| crystal | space group | theory | remark | ΔH$_f$ [eV/atom] | expt. |
|---|---|---|---|---|---|
| OsAl | Pm$\bar{3}$m, No. 221 | r²SCAN | - | -0.48 | formation enthalpy -0.399 eV/atom (powder, direct synthesis calorimetry) |
| delta-Pd$_2$Al$_3$ | - | RPBE//rev-vdW-DF2 | counts from a falsely ferromagnetic state of an element | -0.75 | - |
| IrAl$_3$ | P6$_3$/mmc, No. 194 | r²SCAN+rVV10//rev-vdW-DF2 | - | -0.72 | - |
| cuprite Cu$_2$O | - | rev-vdW-DF2 | not checked against measurements | -0.47 | formation enthalpy -170.7 kJ/mol (cuprite, 298.15 K) |